{"compound": "CsAtCl6", "space_group": "R-3m", "method": "r2SCAN+rVV10", "mean atomic volume [Å³ per atom]": 31.9}
{"compound": "RbNa2PSe4", "space_group": "P-421c", "method": "r2SCAN+rVV10", "mean atomic volume [Å³ per atom]": 26.8}
{"compound": "ordered Ta₀.₅Nb₁.₅Ga", "space_group": "Cmmm, #65", "method": "r2SCAN", "mean atomic volume [Å³ per atom]": 16.9}
{"compound": "Tl₂AgF₈", "space_group": "C2/m, #12", "method": "r2SCAN", "mean atomic volume [Å³ per atom]": 14.6}
{"compound": "Fr₂CaTe₂", "space_group": "Ibam, #72", "method": "r2SCAN+rVV10", "mean atomic volume [Å³ per atom]": 50.6}
{"compound": "LaMgNiGa2", "space_group": "Imm2", "method": "r2SCAN", "mean atomic volume [Å³ per atom]": 19.8}
{"compound": "YHfNi₂As₂", "space_group": "P6₃/mmc, #194", "method": "r2SCAN", "mean atomic volume [Å³ per atom]": 16.9}
{"compound": "NaCaGdF6", "space_group": "P3", "method": "r2SCAN", "mean atomic volume [Å³ per atom]": 12.4}
{"compound": "Ag2F3", "space_group": "C2/c", "method": "r2SCAN", "mean atomic volume [Å³ per atom]": 14.6}
{"compound": "SnSbO₄", "space_group": "Cmmm, #65", "method": "r2SCAN", "mean atomic volume [Å³ per atom]": 12.8}
{"compound": "Pd2AgAu5", "space_group": "Pbam", "method": "r2SCAN", "mean atomic volume [Å³ per atom]": 16.8}
{"compound": "SrLa₃Zn₂", "space_group": "P4/mmm, #123", "method": "r2SCAN", "mean atomic volume [Å³ per atom]": 33.2}
{"compound": "CsGdTe₂", "space_group": "P6₃/mmc, #194", "method": "r2SCAN+rVV10", "mean atomic volume [Å³ per atom]": 39.4}
{"compound": "W₆AlSi", "space_group": "Pm-3, #200", "method": "r2SCAN", "mean atomic volume [Å³ per atom]": 15.1}
{"compound": "Mg₂Ag₃Ga₂", "space_group": "C2/m, #12", "method": "r2SCAN", "mean atomic volume [Å³ per atom]": 18.6}
{"compound": "Hf₂InN", "space_group": "R-3m, #166", "method": "r2SCAN", "mean atomic volume [Å³ per atom]": 16.8}
{"compound": "Ti₃Rh₄Au", "space_group": "P4/mmm, #123", "method": "r2SCAN", "mean atomic volume [Å³ per atom]": 14.9}
{"compound": "RaPdCl₅", "space_group": "Immm, #71", "method": "r2SCAN+rVV10", "mean atomic volume [Å³ per atom]": 26.1}
{"compound": "ZrGeSe₃S", "space_group": "Cmc2₁, #36", "method": "r2SCAN+rVV10", "mean atomic volume [Å³ per atom]": 24.0}
{"compound": "NbRh₂", "space_group": "Cmmm, #65", "method": "r2SCAN", "mean atomic volume [Å³ per atom]": 14.9}
{"compound": "HfZrNi₄In₂", "space_group": "P-6m2, #187", "method": "r2SCAN", "mean atomic volume [Å³ per atom]": 15.8}
{"compound": "YbSiN₂", "space_group": "P2₁/c, #14", "method": "r2SCAN", "mean atomic volume [Å³ per atom]": 12.5}
{"compound": "KSrScBr₆", "space_group": "P-31c, #163", "method": "r2SCAN+rVV10", "mean atomic volume [Å³ per atom]": 35.1}
{"compound": "SiO₂", "space_group": "Cmcm, #63", "method": "r2SCAN", "mean atomic volume [Å³ per atom]": 18.6, "experimental value": "SiO2 (P3121): volume = 12.58 Å³/atom (diffraction)"}
{"compound": "SrYPt₂Ga₂", "space_group": "P-3m1, #164", "method": "r2SCAN", "mean atomic volume [Å³ per atom]": 22.0}
{"compound": "AuInS₂", "space_group": "P2/c, #13", "method": "r2SCAN", "mean atomic volume [Å³ per atom]": 22.6}
{"compound": "EuCuF₆", "space_group": "R-3, #148", "method": "r2SCAN", "mean atomic volume [Å³ per atom]": 14.0}
{"compound": "Sr₂Ag₄ZnAl₃", "space_group": "P-4m2, #115", "method": "r2SCAN", "mean atomic volume [Å³ per atom]": 22.0}
{"compound": "Hf₂ZrCo₂", "space_group": "P4/mbm, #127", "method": "r2SCAN", "mean atomic volume [Å³ per atom]": 17.3}
{"compound": "Sr3CaPu2N6", "space_group": "C2/m", "method": "r2SCAN", "mean atomic volume [Å³ per atom]": 16.4}
{"compound": "Na₂Tl₇", "space_group": "P-31m, #162", "method": "r2SCAN", "mean atomic volume [Å³ per atom]": 28.7}
{"compound": "Ni₅Ir", "space_group": "Cm, #8", "method": "r2SCAN", "mean atomic volume [Å³ per atom]": 11.3}